- Fe6 O15 Ti4 [P$\bar{1}$]: r²SCAN+U (remark: the magnetic order is undecided) net spin moment 0.64 μB/atom
- As2 Ba2 Ge1 [P2$_{1}$/c]: r²SCAN (remark: without LO-TO splitting) highest Γ-point phonon frequency 270 1/cm
- O12 Te3 W1 [P$\bar{1}$]: HSE06 computed band-gap energy 3.60 eV
- Sc4ZnS2 [Cmcm], pH: 7: a Pourbaix diagram (r²SCAN, with tabulated energies of ions and oxides) energy above the Pourbaix hull at pH = 7 and E = 1.23 V 6.39 eV atom⁻¹, dissolved plus gaseous atom fraction on an O- and H-free basis (pH = 7, E = 1.23 V) 43 %, volume of O-bearing solid corrosion products normalized to the volume of material consumed (pH 7, 1.23 V) 0.9
- Bi3 La4 Te1(100) surface [I4/mmm]: r²SCAN+rVV10 E$_{surf}$ 0.63 J m-2
- actinium mononitride(210) surface [Fm$\bar{3}$m]: r²SCAN E$_{surf}$ 0.75 J m-2
- Ti3Cu2O [P4132], (110) surface: r²SCAN E$_{surf}$ 2.01 J m-2
- Hf3 N4 Y1 [P6$_{3}$/mmc]: r²SCAN net spin moment 0.00 μB/atom
- HfGeO4 [I41/a], gap: HSE06, wavelength: 589, thickness: 500: r²SCAN+rVV10 with independent particles and HSE06's gap, where absorption reaches 1 per μm (remark: by direct transitions alone, 0.24 eV above the indirect gap) absorption onset (α = 1 μm⁻¹) 6.49 eV
- As1 S1 Sc1(211) surface [Pnma]: r²SCAN E$_{surf}$ 0.64 J m-2
- hexagonal gallium(II) telluride: AMSET without the carriers' screening of phonons (r²SCAN's bands fitted to HSE06's, with spin-orbit coupling) AMSET-calculated electron mobility μ$_{e}$ at room temperature 341 cm²/(V s), (S²σ)_max (n-type, T = 300 K, AMSET) 18.6 μW/(cm K²), S (AMSET, n$_{e}$ = 10¹⁹ cm⁻³, T = 300 K) -241 μV/K, ZT at optimal n-type doping (T = 300 K, assumed κ$_{L}$) 0.42, AMSET-calculated n-type mobility at room temperature along the axis with the second-highest mobility 350 cm²/(V s), intrinsic electron–polar-phonon scattering rate at room temperature 17.5 per ps [measured: GaTe (C2/m): electron mobility = 14 cm²/(V s) (298 K)]
- Al1 Hf1 Ti1 [P$\bar{3}$m1]: r²SCAN, with independent particles film extinction coefficient at 365 nm 2.92, Re(ñ) of the film at 365 nm 2.64
- gallium(III) phosphide: HSEsol ε(0) 10.9 [measured: static permittivity = 11.02 (from Coulomb fit to distant pair lines, low temperature, donor-acceptor pair luminescence)]
- Ba4Ag2O7 [P21/c]: r²SCAN+U D$_{calc}$ 6.49 g/cm³, energy relative to competing phases -8 meV atom⁻¹
- beta-GaSe [P63/mmc]: r²SCAN+rVV10 D$_{calc}$ 5.02 g/cm³, energy relative to competing phases -90 meV atom⁻¹, cohesive energy of the solid 3.54 eV atom⁻¹ [measured: density = 5.03 g/cm³ (hexagonal)]
- Ge4 Ni6 Tb1 [R$\bar{3}$m]: r²SCAN atomic volume 13.3 Å3/atom
- Cu1 Mg3 O4 [I4/mmm]: r²SCAN incompressibility 175 GPa
- Al3 Fe1 Hf2 [R$\bar{3}$m]: r²SCAN+DMFT at 600 K with a fixed double counting visible light transmittance of a 10 nm metal film (DMFT) 23 %, paramagnetic gap from the DMFT optics calculation 0.0 eV, ∫σ$_{DMFT}$(ω)dω/∫σ$_{band}$(ω)dω for ħω below 0.5 eV 89 %, α(5000 nm) from DMFT 30.5 per μm, R(5000 nm) from DMFT 87 %, flat-surface solar absorptivity calculated by DMFT 43.3 %
- monoclinic LiYO$_{2}$: r²SCAN phonon thermal conductivity κ$_{ph}$ in the direction where it is highest, from the Boltzmann equation with r2SCAN at room temperature 7.89 W m-1 K-1, κ$_{L}$(isotopically pure)/κ$_{L}$(natural) − 1 (r2SCAN, 300 K) 0.57 %
- Ba2BiInS5 [Cmc21], (021) surface: r²SCAN+rVV10 E$_{surf}$ 0.68 J m-2
- Ca2 In1 O6 Os1 [P2$_{1}$/c]: r²SCAN with the gap of HSE06, with independent particles film extinction coefficient at 193 nm 0.44, Re(ñ) of the film at 193 nm 2.25
- In1 S3 Sc1 [I4$_{1}$/amd]: HSE06 (remark: without LO-TO splitting) highest Γ-point phonon frequency 382 1/cm
- Hf3 K1 Te6 [C2/m]: r²SCAN atomic volume 37.0 Å3/atom
- C2 Hf1 Ta1(10$\bar{1}$4) surface [R$\bar{3}$m]: r²SCAN E$_{vac}$ − E$_{F}$ 3.46 eV
- Cu1 I4 Na5 [I4/mmm]: r²SCAN+rVV10 atomic volume 31.7 Å3/atom
- Be1 Hg1 S2 [I$\bar{4}$2d]: PBEsol, with HSE06's band energies weighted hole mobility μ(m*$_{DOS}$/m$_{e}$)^(3/2) 24 cm²/(V s), μ$_{h}$ ⊥ c (tetragonal, trigonal or hexagonal) 24 cm²/(V s)
- Cs1 Ni4 Sb2 [R$\bar{3}$m]: r²SCAN atomic volume 20.6 Å3/atom
- Ag1 Li5 [C2/m]: anisotropic Eliashberg theory in r²SCAN anisotropic Eliashberg T$_{c}$ (r2SCAN, with any spin-orbit correction) 0.5 K
- Cu2 Ge1 Hg1 Se2 Te2 [C2]: r²SCAN incompressibility 57 GPa
- L12 TiPd$_{3}$ [Pm$\bar{3}$m]: r²SCAN atomic volume 14.8 Å3/atom [measured: volume = 13.94 Å³/atom (diffraction)]
- Bi3Te2Se2 [C2/m], (201) surface: r²SCAN+rVV10 E$_{vac}$ − E$_{F}$ 4.36 eV
- Cr2 O8 Pb1 Te1 [Cmmm]: Boltzmann equation in r²SCAN+U relative contribution of phonon coherences to the lattice thermal conductivity at room temperature (BTE, r2SCAN+U) 1.00 %, mean fractional linewidth ⟨Γ/ω⟩ at room temperature from the r2SCAN+U phonon Boltzmann equation 0.90 %